Computed values

Q: What does DFT-r2SCAN give for Ge2Sn4SiC in Amm2, No. 38 (uniaxially strained by +1.6% along [100])?
A: The calculated energy band gap is 0.0 eV.

Task: estimate the rVV10 result for GeSSe in Cmmm.
Answer: cell volume per atom 26 Å3/atom

Q: What does DFT-PBEsol give for ZrRhPdAl in I-4m2, No. 119 (remark: doubtful)?
A: The phonon contribution to the basal-plane electrical resistivity at 300 K is 58.79 μΩ-cm, the phonon-limited resistivity along the c axis at 300 K is 35.13 μΩ-cm, the e-ph coupling constant is 0.185 and the electronic MFP λe (T = 300 K) is 11.13 nm.

Q: What does DFT-PBEsol give for WMo8 in I4/mmm, No. 139 ((100) in-plane biaxial strain of +2.4%) (remark: without LO-TO splitting)?
A: The highest phonon wavenumber at q = 0 (without LO–TO splitting) is 254 cm⁻¹.

Q: What does DFT-r2SCAN give for Cs2RbAlF6 in Fm-3m, No. 225?
A: The minimum optical phonon frequency ω_min at the Γ point (imaginary modes negative) is 63.37 cm⁻¹, the one-third of the trace of the high-frequency dielectric tensor is 2.180, the isotropically averaged refractive index n(λ → ∞) is 1.476 and the extraordinary minus ordinary refractive index is 0.000.

Q: What does HSE06+D3(BJ) give for SiSeSF5 in Cm?
A: The density of states within about 0.4 eV of the Fermi energy is 0.077 states/eV per atom and the highest zone-center phonon frequency of the computed cell is 831.6 cm⁻¹.

Q: What does CAM-B3LYP give for Cu2CdSiSe3Te in Cm, No. 8?
A: The calculated energy band gap is 3.9 eV.

Task: estimate the DFT-PBEsol result for Ba2ZrMnO6 in Fm-3m, No. 225 (remark: not the ground state; without LO-TO splitting).
Answer: highest phonon wavenumber at q = 0 (without LO–TO splitting) 749 cm⁻¹

Q: What does HISS give for In4GaN5 in Imm2, No. 44?
A: The calculated lowest direct bandgap is 1.481 eV.
In experiments on Ga0.2In0.8N (alloy, P63mc), the band gap is 0.98 eV (film, 10 K, photoluminescence).

Task: estimate the rSCAN result for K2Na2PbO4 in C2/m, No. 12 (remark: doubtful).
Answer: direction-averaged hole mass mh (harmonic mean) 2.436 m₀

Q: What does HSE06+D3(BJ) give for LaY3TeSe3At4 in Cm?
A: The calculated energy band gap is 2.4 eV.

Q: What does PET-OMat-S (machine-learned potential) give for BaPtTe in P-6m2, No. 187?
A: The formation energy per atom is -1.1 eV per atom.

Task: estimate the MS2 result for LuAlSi2 in P-3m1 (remark: doubtful).
Answer: density of states within about 0.2 eV of the Fermi energy 0.261 states/eV per atom

Task: estimate the HSE06+D3(BJ) result for As2Sb2SeSTe4 in P2/m, No. 10.
Answer: cell volume per atom 26 Å3/atom

Q: What does rVV10 give for AsSeI in P21/m, No. 11?
A: The formation energy per atom is -0.3 eV per atom.

Q: What does MACE-MPA-0 (machine-learned potential) give for Rb2CdBr4 in I4/mmm, No. 139?
A: The GH is 5.64 GPa, the E_VRH is 14.78 GPa, the C11 is 25.19 GPa, the C12 is 4.34 GPa, the C13 is 8.61 GPa and the C33 is 23.89 GPa.